LiMnO₂ (lithium manganese dioxide) (P-1, no. 2) | DFT (PBE) | cell parameter a 2.799 Å | b 3.104 Å | unit-cell parameter c 5.071 Å | mass density 4.117 g/cm³ | average nearest-neighbor distance 1.957 Å | distance from lithium to the closest atom in its first coordination shell 2.084 Å [measured: LiMnO2 (orthorhombic, Pmmn): density = 4.2 g/cm³]
hcp Ir (P63/mmc), at 10 GPa | DFT-LDA (remark: without LO-TO splitting) | maximum zone-center phonon frequency (no LO-TO splitting) 224 cm-1
BaAl2SnO6 (R32), at 7.5 GPa | WC (remark: doubtful: the gap is so narrow that the bands may be inverted) | m_h* (harmonic average over directions) 0.936 m₀
Al4PAs2Sb (R3m), +1% uniaxial strain along [0001] | DFT (PBEsol) (remark: without LO-TO splitting) | maximum zone-center phonon frequency (no LO-TO splitting) 416 cm-1
AuIn₂Sb (F-43m, no. 216), on the lattice of Li2AuSb | DFT (r2SCAN) | average nearest-neighbor distance 2.834 Å | average In-site bond length (8 nearest neighbors) 2.834 Å
orthorhombic magnesium silicon nitride, on the lattice of MnSiN2 | DFT (r2SCAN) | m_h* (harmonic average over directions) 1.458 m₀
Hg₅S₄Te (I-4m2, no. 119) | MACE-MPA-0 (machine-learned potential) | ΔH_f -0.13 eV atom⁻¹
ZnAu₇ (P2/m, no. 10), -1.5% uniaxial strain along [010] | MACE-MPA-0 (machine-learned potential) | atomic volume 17.7 Å³ per atom
CuAu-ordered AlGaN₂, -1.5% biaxial strain in the (110) plane | GW (G0W0 from PBE) | calculated direct gap E_g,dir 3.903 eV
Zn4Se3Te (P3m1) | DFT (r2SCAN) | m_h* (harmonic average over directions) 0.315 m₀
AlBi₂ScO₆ (R3, no. 146) | DFT (PBEsol) (remark: doubtful) | m_h* (harmonic average over directions) 1.862 m₀
BaSrZr2O6 (R3m) | rigid-ion Morse (force field) (remark: doubtful; without LO-TO splitting) | maximum zone-center phonon frequency (no LO-TO splitting) 958 cm-1
CoNi3Si4 (Pm), +1% uniaxial strain along [010] | GFN1-xTB (tight binding) (remark: doubtful: it relaxed to a cell whose proportions differ from the given one's by over 8%) | strain energy 0.302 meV/atom | tension-positive uniaxial stress 0.702 GPa
Pb₂SbF (P4/mmm, no. 123), on the lattice of Ba2SbF | SevenNet-0 (machine-learned potential) | C11 13.61 GPa | C12 28.27 GPa | C13 2.74 GPa | C33 20.45 GPa | C44 4.50 GPa
TlInCu₂Co₂ (P-6m2, no. 187) | DFT (PBE) | calculated electronic band gap 0.00 eV
Ti₃TaSi₈ (Pmm2, no. 25) | DFT (PBEsol) | ΔH_f -0.60 eV atom⁻¹
AlNb (P4/mmm, no. 123) | DFT (PBE) (remark: without LO-TO splitting) | maximum zone-center phonon frequency (no LO-TO splitting) 303 cm-1
NbTaC (P3m1, no. 156), +4.5% biaxial strain in the (10-10) plane | DFT-LDA (remark: doubtful: the k-mesh, or the interpolation on it, may be too coarse) | density of states N(E) averaged over approximately E_F ± 0.2 eV 0.330 states/eV per atom
Mg2CdHgTe4 (Cm), +0.75% biaxial strain in the (001) plane | DFT (PBEsol) | atomic volume 34.1 Å³ per atom
defect chalcopyrite cadmium gallium telluride (I-4, no. 82) | DFT-LDA | atomic volume 30.1 Å³ per atom [measured: volume = 31.32 Å³/atom (diffraction)]
Al₇P₃Sb₄ (R3m, no. 160) | PW91 | calculated direct gap E_g,dir 0.380 eV
rock-salt tungsten mononitride | PET-OMat-S (machine-learned potential) | atomic volume 10.5 Å³ per atom [measured: WN (P-6m2): volume = 10.23 Å³/atom (diffraction)]
Co₉NbTi₂ (Cmmm, no. 65) | DFT (r2SCAN) | atomic volume 11.3 Å³ per atom
Al₂ScInO₆ (I-42m, no. 121) | hybrid DFT (HSE06) | calculated direct gap E_g,dir 3.180 eV